{"formula": "MgSbSe2Cl", "sg": "P2_1/m, No. 11", "xc": "HSE06+D3", "calculated E_g [eV]": 2.0}
{"formula": "CuAsTeSe", "sg": "P2_1/c, No. 14", "case": "temperature: 300", "xc": "Boltzmann equation in r2SCAN+rVV10", "average κ_L at 300 K (BTE, r2SCAN) [W m⁻¹ K⁻¹]": 2.78, "lattice thermal conductivity along the least conductive direction at 300 K (BTE, r2SCAN) [W m⁻¹ K⁻¹]": 0.90, "max-to-min anisotropy ratio of the phonon thermal conductivity at 300 K from r²SCAN BTE calculations": 4.26, "mean phonon Γ/ω at 300 K (r2SCAN BTE) [%]": 1.80, "off-diagonal fraction κ_OD/κ_L at 300 K (BTE, r2SCAN) [%]": 4.27}
{"formula": "Ca2MgTe3", "sg": "R-3m", "xc": "r2SCAN+rVV10", "calculated E_g [eV]": 1.8}
{"formula": "Ga3OCl5(110) slab", "sg": "P-1, No. 2", "xc": "r2SCAN+rVV10", "E_surf [J/m²]": 0.1}
{"formula": "CaGeN2", "sg": "P4_12_12, No. 92", "xc": "r2SCAN meta-GGA", "maximum thickness-mode coupling k_t² for longitudinal bulk acoustic waves [%]": 0.0, "maximum longitudinal piezoelectric strain coefficient [pC/N]": 0.0, "largest e_33 over all crystal orientations [C m⁻²]": 0.00, "maximum effective transverse piezoelectric coefficient e31,f [C m⁻²]": 0.19, "maximum longitudinal piezoelectric voltage coefficient [mV m/N]": 0.0, "highest thin-film figure of merit for energy harvesting (e31,f²/ε) [GPa]": 0.3}
{"formula": "NaGaTe2", "sg": "Cmc2_1, No. 36", "xc": "r2SCAN, of the electrons alone, at long wavelengths", "Δn": 0.194, "refractive index": 2.540}
{"formula": "Na2Pt3Sb(10-17) slab", "sg": "R-3m, No. 166", "xc": "r2SCAN meta-GGA", "E_surf [J/m²]": 0.9}
{"formula": "Mg3GeSe4", "sg": "Cmmm, No. 65", "xc": "r2SCAN meta-GGA", "magnetic moment [μB per atom]": 0.0}
{"formula": "tetragonal β-bismuth sesquioxide", "xc": "r2SCAN meta-GGA", "volume [Å3/atom]": 17, "measured": "volume = 16.91 Å³/atom (diffraction)"}
{"formula": "Ba4RuH10", "sg": "Cmmm, No. 65", "xc": "r2SCAN meta-GGA", "magnetic moment [μB per atom]": 0.0}
{"formula": "SrLu2H4O2", "sg": "P-3m1, No. 164", "xc": "r2SCAN meta-GGA", "calculated density [g/cm³]": 6.82, "formation energy ΔE_cp relative to the most competing phases [meV atom⁻¹]": 68, "cohesion energy [eV atom⁻¹]": 4.63}
{"formula": "BiInO3", "sg": "Pnma", "xc": "r2SCANh", "static dielectric constant ε_0": 48, "measured": "BiInO3 (Pnma): static permittivity = 45 (film, impedance analyser)"}
{"formula": "Ba2Fe4OS5", "sg": "Pmc2_1, No. 26", "xc": "r2SCAN meta-GGA", "ferromagnetic stabilization energy relative to the lowest competing magnetic order [meV per magnetic atom]": -182}
{"formula": "Si2CS2", "sg": "I-4m2, No. 119", "case": "temperature: 300", "xc": "Boltzmann equation in r2SCAN+rVV10", "average κ_L at 300 K (BTE, r2SCAN) [W m⁻¹ K⁻¹]": 98.25, "mean relative phonon linewidth at 300 K (dispersion-corrected r2SCAN) [%]": 0.3, "off-diagonal fraction κ_OD/κ_L at 300 K (BTE, r2SCAN) [%]": 0.12}
{"formula": "ZrSn2O6", "sg": "Cmmm, No. 65", "xc": "r2SCAN meta-GGA", "formation energy ΔE_cp relative to the most competing phases [meV atom⁻¹]": 28}
{"formula": "RbCuSe", "sg": "P63/mmc", "case": "(11-24) surface", "xc": "r2SCAN+rVV10", "ionisation energy [eV]": 3.0}